[PET-OMat-S (machine-learned potential)] In5Cl9 [R-3c], at 1.5 GPa: volume per atom = 27.2 Å^3/atom; vs lab value: In5Cl9 (R-3c) at ambient pressure: volume 28.01 Å³/atom (diffraction)
[LDA] BaSrHf2O6 [P4/mmm] (remark: doubtful): volume per atom = 13.8 Å^3/atom
[PET-OMAD-S (machine-learned potential)] Ag2HgSn [F-43m, cubic]: volume per atom = 20.0 Å^3/atom
[WC] ordered AlAs0.5Sb0.5 [P3m1, trigonal]: volume per atom = 26.4 Å^3/atom
[PET-OMat-S (machine-learned potential)] PdCo2 [P-3m1, trigonal]: volume per atom = 12.6 Å^3/atom
[PET-OMAD-S (machine-learned potential)] In4BP5 [Cm], -2% biaxial strain in the (001) plane: volume per atom = 21.5 Å^3/atom
[PET-OMat-S (machine-learned potential)] TaNb2VN4 [R3m]: volume per atom = 10.6 Å^3/atom
[PBE+D3(BJ)] ScSbSTe2 [R3m, rhombohedral]: volume per atom = 26.3 Å^3/atom
[PET-OMat-S (machine-learned potential)] ordered Cd0.875Mg0.125Se [P3m1, trigonal]: volume per atom = 29.5 Å^3/atom
[LDA] RuCuAl12 [Amm2, orthorhombic]: volume per atom = 15.3 Å^3/atom
[PBEsol] TiWO5 [I4mm, tetragonal]: volume per atom = 17.4 Å^3/atom
[MACE-MPA-0 (machine-learned potential)] SnZrS2 [R-3m, rhombohedral], under 0.5 GPa pressure: volume per atom = 22.5 Å^3/atom
[optB88-vdW] ZrTa2N3 [P-3m1, trigonal]: volume per atom = 11.2 Å^3/atom
[PBE+D3(BJ)] SbNbTe4 [P-6m2, hexagonal], under 1 GPa pressure: volume per atom = 26.8 Å^3/atom
[PET-MAD-S 1.6 (machine-learned potential)] cubic perovskite LiBaF3: volume per atom = 12.6 Å^3/atom
[SevenNet-l3i5 (machine-learned potential)] PtCd2Zn [P4/mmm, tetragonal], +2% strain applied along the [001] axis: volume per atom = 18.3 Å^3/atom